Computed values

Within TM, As2Te5 [C2/m] is found to have a density of states within about 0.2 eV of the Fermi level of 0.111 states/eV per atom.

CuNb2Sb3 [P-4m2] was studied in AM05, where its density of states within about 0.2 eV of the Fermi level equals 0.592 states/eV per atom.

GaCdBi2 [Fm-3m] was studied in DFT-LDA, where its lowest optical phonon at the zone centre (negative if imaginary) equals 64.34 cm⁻¹.

Cd2Mn2SSe3 [P1] (+2.4% uniaxial strain along [001]) was studied in TPSS, where its hole mass (harmonic mean over directions) equals 0.634 m_e and its largest spin moment on one atom equals 4.311 μB.

AlGeS3 [P-31m] was studied in HSE06+D3(BJ), where its volume equals 19.2 Å³/atom.

HfZrSn2S4Se4 [C2/m] was studied in rev-vdW-DF2, where its volume equals 23.9 Å³/atom.

VMoP2 [P3m1] was studied in DFT-LDA (remark: doubtful: it includes the strain energy of another functional's geometry), where its energy relative to the P63/mmc order equals 45.36 meV/atom.

Within PET-OMAD-S (machine-learned potential), Al4B3As7 [R3m] is found to have a volume of 18.9 Å³/atom.

Within DFT (PBEsol), ZrSnS2Se2 [Cm] is found to have a computed band gap of 0.00 eV.

Within GFN1-xTB (tight binding), TaSi3C4 [Amm2] is found to have an elastic Debye temperature of 574.8 K.

Within SCAN, HfTa2TiO8 [P2/m] is found to have a density of states within about 0.4 eV of the Fermi level of 0.287 states/eV per atom, a spin polarisation near the Fermi level of 69.86 % and a largest spin moment on one atom of 0.949 μB.

Ti3N2O [C2/m] (on the lattice of Ti3C2O) was studied in PBEsol+DMFT, where its largest lasting moment of a d shell in the paramagnet equals 0.149 μB, its largest instantaneous moment of a d shell equals 1.465 μB and its mass enhancement of the quasiparticles equals 1.253.

Au8SiGe3S12 [P1] (on the lattice of Ag8SiGe3S12) was studied in DFT (PBEsol), where its mean electron mass equals 0.80 m_e.

Within PET-MAD-S 1.6+D3(BJ) (machine-learned potential), C11H6ClO3P [P-1] is found to have a volume of 11.2 Å³/atom. In experiments on it, the volume is 11.48 Å³/atom (143 K, diffraction).

AgAlGeS4 [I-4] (+2% uniaxial strain along [001], other dimensions held) was studied in HSE06 hybrid DFT, where its computed smallest direct gap equals 3.407 eV, its hole mass (harmonic mean over directions) equals 1.334 m_e and its median energy of the optical transitions equals 6.890 eV.

famatinite-type In3GaAs4 (+3% uniaxial strain along [001], other dimensions held) was studied in BEEF-vdW, where its energy relative to the unstrained cell equals 5.511 meV/atom and its uniaxial stress, positive in tension equals 2.069 GPa.

Within r2SCAN meta-GGA, BaPdAs [P-6m2] is found to have a bulk modulus of 65 GPa.

Pb3SiSe [Imma] (on the lattice of Ba3SiSe) was studied in DFT (PBEsol), where its computed band gap equals 0.00 eV.

Pt2Si [Fm-3m] was studied in optB86b-vdW, where its volume equals 15.6 Å³/atom. Experimentally, Pt2Si (I4/mmm) has a volume of 15.49 Å³/atom (diffraction).

WReS2Te2 [Cm] (at 2 GPa) was studied in HISS (remark: doubtful: the result may owe much to the strain of another method's geometry), where its density of states within about 0.4 eV of the Fermi level equals 0.110 states/eV per atom.

Within optB86b-vdW, PbSnCdSe3 [P2_1/m] (remark: doubtful: it includes the strain energy of another functional's geometry) is found to have an energy of formation of -0.44 eV/atom.

MgZr2Mo [P4/mmm] was studied in HSE06 hybrid DFT, where its computed band gap equals 0.00 eV.

CuRhSnSe4 [Imma] was studied in MACE-MPA-0 (machine-learned potential), where its energy of formation equals -0.36 eV/atom.

Within r2SCAN meta-GGA, YGe2 [I4_1/amd] (-2% biaxial strain in the (001) plane) is found to have a lattice constant a of 3.889 Å, a lattice constant c of 16.73 Å, a density of 6.147 g/cm³, a mean distance to the nearest neighbour of 2.676 Å, a shortest distance from Ge to its first shell of neighbours of 2.491 Å and a longest distance from Ge to its first shell of neighbours of 2.625 Å. As measured, unstrained YGe2 (ThSi2 type, I41/amd) has a = 4.064, c = 13.669 Å (powder X-ray diffraction).

Ga7AlN8 [Cm] (at 6 GPa) was studied in HSE06@PBE, where its computed smallest direct gap equals 3.646 eV.

Within DFT (PBEsol), alpha-TiCu4 is found to have a density of states within about 0.2 eV of the Fermi level of 0.514 states/eV per atom.

C4H5ClN2O4 [P2_1/c] was studied in HSE06+D3, where its lattice constant a equals 5.189 Å, its lattice constant b equals 8.556 Å, its lattice constant c equals 15.23 Å, its density equals 1.841 g/cm³, its mean distance to the nearest neighbour equals 1.198 Å and its β of the conventional cell equals 105.5 °. When C4H5ClN2O4 (P21/c) is measured, a = 5.276, b = 8.627 Å (294 K, diffraction, on the paper's own axes).

Within HSE06 hybrid DFT, Sr2PbO4 [I4/mmm] is found to have a density of 6.563 g/cm³, a mean distance to the nearest neighbour of 2.188 Å, a lattice constant a of 4.233 Å, a lattice constant c of 12.61 Å and a mean distance from the Pb site to its 6 nearest neighbours of 2.120 Å.

Mo3RuCN [Imm2] (+1% uniaxial strain along [100]) was studied in DFT-LDA, where its computed band gap equals 0.00 eV.

Sr2FeAsO6 [I4/m] (spins ferromagnetic) was studied in PBEsol+SOC (remark: doubtful: the gap is so narrow that the bands may be inverted), where its mean electron mass equals 0.59 m_e.

Zr2PtS6 [P-3m1] was studied in TASK, where its mean electron mass equals 0.67 m_e.

CuBr2 [C2/m] was studied in r2SCAN meta-GGA, where its density of states within about 0.2 eV of the Fermi level equals 0.690 states/eV per atom and its mean Fermi velocity equals 3.401 10⁵ m/s.